First-principles data

r2SCAN+U gives bismuth iron oxide (space group P4mm, no. 99) a volume per atom of 13.3 Å³/atom. Experiment gives BiFeO3 (R3c) a volume of 12.48 Å³/atom (diffraction).

r2SCAN predicts that Mo3MnB4 (space group Pm) has a total magnetic moment per atom of 0.00 Bohr magnetons per atom.

r2SCAN predicts that Ca3Zn3Ga2 (space group Cmcm, no. 63) has a D_calc of 4.28 g/cc, a decomposition energy ΔEd (compound minus competing phases) of 25 meV per atom, a cohesive energy of 2.46 eV atom⁻¹ and a density of states at the Fermi level of 0.50 per eV per atom.

the study of a defect (r2SCAN, against HSE06's band edges, with one trapped carrier's self-interaction removed) predicts that interstitial Mg (Mg_i) in ordered Hf0.25Zr0.75O2 (space group I-42m, no. 121) has an energy of formation of the defect with the Fermi energy at the gap centre, in the growth limit that favours it of -0.11 eV and an interstitial E_f at EF = Eg/2 (elemental chemical potential) of -0.64 eV.

r2SCAN+U predicts that ScV2O6 (space group P2_1/m, no. 11) has a G-modulus of 25 GPa and a Young's modulus E of 66 GPa.

r2SCAN predicts that beta-gallium monosulfide has a volume per atom of 22.6 Å³/atom. In experiments on it, the volume is 21.57 Å³/atom (diffraction).

DD-RSH-CAM with spin-orbit coupling gives ordered Mg0.5Cd0.5SnP2 (space group I-4, no. 82) a theoretical bandgap energy of 1.73 eV.

r2SCAN predicts that ditantalum pentoxide (space group Pmmn, no. 59) (remark: no self-trapped carrier was found) has an energy gain on self-trapping of an excess electron of 0.00 eV.

r2SCAN+rVV10 predicts that YCoC (space group P42/mmc) has a bulk modulus of 139 GPa.

an estimate of Ce³⁺'s light (r2SCAN+U ΔSCF and a learned potential's force constants) predicts that KGd(CO3)2 (space group C2/c, no. 15) has an estimated Stokes shift of the Ce³⁺ emission of 0.34 eV and an est. emission FWHM per band (Ce³⁺ doublet, 300 K) of 241 meV.

r2SCAN gives HfIrCu (space group Imma, no. 74) a theoretical bandgap energy of 0.00 eV.

r2SCAN+rVV10 gives Li2BaTa2O7 (space group I4/mmm, no. 139) a formation energy per atom of -3.07 eV atom⁻¹.